Simulation summary

potassium hexabromoselenate(IV) (K2SeBr6) (space group No. 225), -2% uniaxial strain along [111] / GLLB-SC / theoretical smallest direct gap: 3.156 eV
c-hafnium(IV) oxide / PET-OMat-S (machine-learned potential) / lowest optical phonon at the zone centre (negative if imaginary): 235.2 cm⁻¹
Ba2Bi2O5 (barium bismuth oxide) (space group No. 14) / HSE06@PBE / theoretical smallest direct gap: 3.011 eV
HfSSe (space group No. 12) / PBE+D3(BJ) (remark: doubtful) / mean electron mass: 0.43 m_e
L21 Ni2MnSb / GGA-PBE / lattice constant a: 6.065 Å / density: 8.755 g/cm³ / mean distance to the nearest neighbour: 2.626 Å; vs experiment: a = 6.027 Å (L2_1 Heusler austenite)
VWTe4 (vanadium tungsten telluride), two-dimensional (2D) nanosheet, on the lattice of TaWTe4 / GGA-PBEsol / work function: 4.98 eV
CrFeBr6 (chromium iron bromide), two-dimensional (2D) nanosheet, +1.6% biaxial strain in its plane / GGA-PBEsol (remark: not the ground state) / mean distance to the nearest neighbour: 2.491 Å / height between the outermost atoms: 2.859 Å / shortest distance from Fe to its first shell of neighbours: 2.533 Å / longest distance from Fe to its first shell of neighbours: 2.533 Å
LiAlSi (space group P4/nmm) / SevenNet-l3i5 (machine-learned potential) / energy of formation: -0.16 eV/atom
ordered Al1.5Ga0.5O3 (space group No. 8), +3% biaxial strain in the (010) plane / r²SCAN / theoretical smallest direct gap: 4.621 eV; vs experiment: Al1.5Ga0.5O3 (alloy, R-3c): band gap = 7.88 eV (film, XPS energy-loss onset)
ordered Mg0.5Zn0.5O (space group No. 160), +2.4% biaxial strain in the (0001) plane / PBE0@PBE / theoretical smallest direct gap: 4.094 eV; vs experiment: Mg0.5Zn0.5O (alloy, P63mc): band gap = 4.5 eV (film)
GdCuSn (space group P63mc), +2% uniaxial strain along [1-100], other dimensions held / GGA-PBE / net moment: 2.35 μB/atom
BePbF4 (beryllium lead fluoride) (space group No. 62), at 0.5 GPa / HSE06@PBE / theoretical smallest direct gap: 6.620 eV
α-caustic soda (space group No. 63), -1.5% uniaxial strain along [010] / HSE06@PBE / theoretical band gap: 4.63 eV
Ni-Cu compound Ni2Cu3 (space group No. 166) / AM05 (remark: doubtful) / net moment: 0.05 μB/atom
ordered CuIn0.5Ga0.5O2 (space group No. 51), +3% uniaxial strain along [001] / GGA-PBE / lattice constant a: 11.56 Å / lattice constant b: 3.157 Å / lattice constant c: 5.722 Å / density: 5.973 g/cm³ / mean distance to the nearest neighbour: 1.925 Å / shortest distance from Cu to its first shell of neighbours: 1.860 Å
Ag-Co-Ni compound AgCo2Ni (space group No. 99) / GGA-PBE / density of states within about 0.2 eV of the Fermi level: 1.043 states/eV per atom / mean Fermi velocity: 2.853 10⁵ m/s / spin polarisation near the Fermi level: -66.47 % / largest spin moment on one atom: 1.705 μB / Drude plasma energy (mean over directions): 5.963 eV / Drude plasma energy (in the basal plane): 6.272 eV
Ag-Cu-Pd-Sn compound AgCuPdSn (space group No. 6), -1.2% biaxial strain in the (100) plane / r²SCAN / lattice constant a: 5.112 Å / lattice constant b: 4.466 Å / lattice constant c: 5.669 Å / density: 10.18 g/cm³ / mean distance to the nearest neighbour: 2.727 Å / shortest distance from Cu to its first shell of neighbours: 2.713 Å
K4ZnP2 (potassium zinc phosphide) (space group No. 166), +0.5% biaxial strain in the (0001) plane / HSE06@PBE / theoretical smallest direct gap: 1.621 eV
Zr2TiSiO8 (space group No. 65) / GGA-PBE / energy of formation: -2.97 eV/atom
NbSi4C4Sn (space group No. 44) / GGA-PBE / density: 4.613 g/cm³ / mean distance to the nearest neighbour: 2.027 Å / lattice constant a: 3.093 Å / lattice constant b: 18.43 Å / lattice constant c: 4.699 Å / mean distance from the Nb site to its 2 nearest neighbours: 2.706 Å
Mn-Co-Ni compound Mn2CoNi (space group No. 47) / GGA-PBE / net moment: 0.00 μB/atom
ordered Bi2S1.5Te1.5 (space group No. 160) / PBE+D3(BJ) / volume: 29.2 Å³/atom
MoSn2S6 (space group C2/m), -1% uniaxial strain along [100] / rev-vdW-DF2 / lattice constant a: 19.30 Å / lattice constant b: 3.526 Å / lattice constant c: 5.655 Å / density: 4.538 g/cm³ / mean distance to the nearest neighbour: 2.486 Å / shortest distance from Sn to its first shell of neighbours: 2.559 Å
rock-salt cerium monosulfide, on the lattice of LaS / GGA-PBEsol / largest spin moment on one atom: 0.587 μB / Poisson's ratio (Hill average): 0.165 / longitudinal speed of sound in a polycrystal: 4.297 km/s / transverse speed of sound in a polycrystal: 2.721 km/s / elastic Debye temperature: 307.1 K; vs experiment: unstrained CeS (cubic, Fm-3m): ordered moment = 0.57 μB (for Ce, 4.2 K)
GeScInSe4 (space group No. 119), +2% biaxial strain in the (001) plane / GGA-PBEsol / strain normal to the (001) plane: -0.888 %
ordered In0.25Ga0.25Al0.5As0.25Sb0.75 (space group No. 6), +1% uniaxial strain along [010] / GGA-PBEsol / volume: 28.7 Å³/atom
ordered Mg0.5Cd0.25Hg0.25Te (space group No. 8), +2% biaxial strain in the (010) plane / GGA-PBE / mean electron mass: 0.09 m_e
ordered Sc0.25In0.25Al0.5N (space group No. 82), +1.2% uniaxial strain along [001] / PET-OMAD-S (machine-learned potential) / volume: 12.5 Å³/atom
Ti-Ta-Al compound TiTa2Al9 (space group No. 69), +1.5% biaxial strain in the (001) plane / GGA-PBEsol (remark: without LO-TO splitting) / top optical phonon: 362 cm-1
CaGa2As2 (space group R-3m) / GGA-PBE / volume: 23.7 Å³/atom
LiGaO2 (space group P4/mmm), -1.6% uniaxial strain along [001] / LAK / volume: 8.4 Å³/atom; vs experiment: unstrained LiGaO2 (Pna21): volume = 10.75 Å³/atom (diffraction)
CdZn3Te4 (space group Cm), at 12 GPa / DFT-LDA / volume: 23.3 Å³/atom